First-principles data

Compound  Symmetry  System  Theory  Remark  Result  observed
Hg3Zn5Se8  P-4  -  r2SCAN+rVV10  -  bulk elastic modulus 62 GPa  -
Ba2HgF6  P-3m1  (11-21) surface  r²SCAN  -  specific surface energy 0.33 J m-2  -
TlF-I  -  -  the RPA on the volume (on r2SCAN's orbitals)  -  volume in the random-phase approximation 21.37 A^3/atom  volume = 21.91 Å³/atom (diffraction)
MoRb₃N₃  C2/m  (001)-oriented surface  r²SCAN  -  specific surface energy 0.44 J m-2  -
Au3Hg  P-3m1  (10-10) surface  r²SCAN  -  electron work function 4.78 eV  -
InPtLi₂  F4̄3m  wavelength: 633, thickness: 10  PBEsol, for the best-conducting or the mean polarisation  above a zero of ε1 at 3.93 eV that is too damped to count  lowest plasmon energy (best-conducting or mean polarization) 12.40 eV  -
BePtSi  Pnma  -  r²SCAN  -  modulus of rigidity (G) 48 GPa; Young's modulus E 132 GPa  -
MgS₂  Pa3̄  -  r²SCAN  -  mass per unit volume 2.58 g/cc; energy relative to competing phases 5 meV/atom; crystal binding energy relative to isolated atoms 3.65 eV per atom  -
AlZrMg₂B₈  P6/mmm  -  r²SCAN  -  highest Γ-point phonon frequency without LO–TO splitting 866 1/cm  -
NbSnBaRbO₆  F4̄3m  -  r²SCAN  -  ΔEf -2.59 eV per atom  -
PbNaP  P6₃mc  -  rev-vdW-DF2  -  computed band-gap energy 0.24 eV  -
Rh₃LaO₆  C2/m  temperature: 300  Boltzmann equation in PET-MAD, on a structure that the potential relaxed and DFT didn't  -  proportion of lattice thermal conductivity due to interband phonon tunnelling at 300 K (Boltzmann transport, machine-learned interatomic potential) 1.72 %; MLIP-BTE ratio of four-phonon to total scattering for heat-conducting modes at T = 300 K 4.5 %; thermal-conductivity-weighted median phonon mean free path at 300 K from the BTE with a machine-learning interatomic potential 27.4 nm; MLIP lattice thermal conductivity in the a direction at 300 K from the phonon BTE 29.86 W/(m K); κ_lat along the b axis at 300 K from the phonon Boltzmann equation with a machine-learned potential 22.07 W/(m K); c-axis phonon thermal conductivity κph at T = 300 K (Boltzmann transport equation, MLFF) 8.25 W/(m K)  -
In₁₃Ca₂Sb  P4/mmm  -  r2SCAN+rVV10  -  mass per unit volume 6.80 g/cc; crystal binding energy relative to isolated atoms 2.81 eV per atom; total density of states (TDOS) at EF 0.44 per eV per atom  -
Na4WO5  P21/c  temperature: 300  r²SCAN  -  c-axis lattice thermal conductivity at 300 K from the Boltzmann transport equation with r2SCAN 2.65 W/(m K)  -
AlBaSi  P4/nmm  spin-unpolarized  rev-vdW-DF2  -  mass per unit volume 4.10 g/cc; total density of states (TDOS) at EF 0.824 per eV per atom  -
OsO2  P42/mnm  spin-orbit: if heavy  the bands' velocities (r2SCAN, with PBEsol's spin-orbit correction)  -  Drude plasma frequency calculated with r2SCAN 2.73 eV  -
NiHgO₃  P6₃/m  spin-unpolarized  r2SCAN+U  -  computed band-gap energy 1.60 eV  -
Ga₂CoMn  Pnma  -  r²SCAN  -  bulk elastic modulus 116 GPa  -
ordered In₀.₂₅Al₀.₇₅Sb  I4̄2m  -  r²SCAN  -  net spin moment 0.00 μB per atom  -
Be₄CuSc  Cmmm  -  PBEsol  -  ΔEf -0.21 eV per atom  -
SbTe₄  R3̄m  -  rev-vdW-DF2  -  mass per unit volume 6.55 g/cc; energy relative to competing phases 49 meV/atom; total density of states (TDOS) at EF 0.61 per eV per atom  -
MnMgS₂  Pmn2₁  -  r2SCAN+rVV10  -  max. atomic moment 4.15 μB; saturation magnetization 0.00 T; energy by which FM order is favored over the best competing order -98 meV per magnetic atom  -
Zn6Ge5SiAs12  I-4  -  HSE06  -  computed band-gap energy 0.96 eV  -
ZrBa₆O₈  Fm3̄m  -  r2SCAN+rVV10  -  modulus of rigidity (G) 43 GPa; Young's modulus E 109 GPa  -
AlInZn₄MgO₈  Pm  (001)-oriented surface  r²SCAN  -  specific surface energy 0.66 J m-2  -
In₄Zn₂Ag₆La  Ibam  -  r²SCAN  -  V/N 20.7 A^3/atom  -
V3B4  P-4m2  -  r²SCAN  -  modulus of rigidity (G) 259 GPa; Young's modulus E 601 GPa  -
CaSiB₂O₆  R3̄  -  r²SCAN  -  ΔEf -2.90 eV per atom  -
VO  P6₃/mmc  -  r2SCANh  -  net spin moment 0.00 μB per atom  -
K₅CuO₄  P2₁2₁2₁  (100)-oriented surface  r2SCAN+U  -  specific surface energy 0.19 J m-2  -
chalcopyrite CdSiAs2  I-42d  -  HSEsol, of the electrons alone, at long wavelengths  -  double refraction 0.017; refractive index n 3.268  -
CuThSiTe  P4/nmm  -  r²SCAN  -  ΔEf -0.44 eV per atom  -